{"compound": "majindeite (Mg2Mo3O8)", "system": "compare: elements", "method": "LDA", "DFT-LDA atomic volume [Å^3/atom]": 10.59, "E_form calculated within the LDA [eV/atom]": -2.579, "experiment": "volume = 10.93 Å³/atom (293 K, diffraction)"}
{"compound": "ZrMo2O7", "space_group": "P2_1/c, No. 14", "system": "spin-restricted", "method": "r2SCAN+rVV10", "E_f [eV/atom]": -2.52}
{"compound": "YZr2Te3", "space_group": "P63/mmc", "method": "r2SCAN+rVV10", "V/N [Å^3/atom]": 25.6}
{"compound": "Al2O3", "space_group": "P2/m, No. 10", "method": "r2SCAN", "V/N [Å^3/atom]": 10.8, "experiment": "Al2O3 (R-3c): volume = 8.50 Å³/atom (diffraction)"}
{"compound": "Mn3RuSi", "space_group": "P212121", "method": "r2SCAN", "shear modulus μ [GPa]": 80, "modulus of elasticity [GPa]": 201}
{"compound": "InGeRuO6", "space_group": "P312, No. 149", "method": "HSE06", "calculated band gap [eV]": 2.25}
{"compound": "FeB-type TiSi", "space_group": "Pnma", "system": "(110) surface", "method": "r2SCAN", "vacuum work function [eV]": 4.06}
{"compound": "LaPd5", "space_group": "P6/mmm", "method": "r2SCAN", "bulk modulus [GPa]": 140}
{"compound": "CaAuSb", "space_group": "P63/mmc", "system": "(10-12) surface", "method": "r2SCAN+rVV10", "vacuum work function [eV]": 3.65}
{"compound": "ScRhCu2", "space_group": "Pma2", "system": "no spin", "method": "r2SCAN", "E_f [eV/atom]": -0.47}
{"compound": "cubic PbTiO3", "space_group": "Pm-3m, No. 221", "method": "r2SCAN", "magnetization M [Bohr magnetons per atom]": 0.00}
{"compound": "Y2RuO5", "space_group": "C2/c, No. 15", "method": "r2SCAN", "density ρ [g/cm^3]": 5.05, "decomposition energy ΔEd (compound minus competing phases) [meV/atom]": 139, "atomisation energy per atom [eV/atom]": 6.36}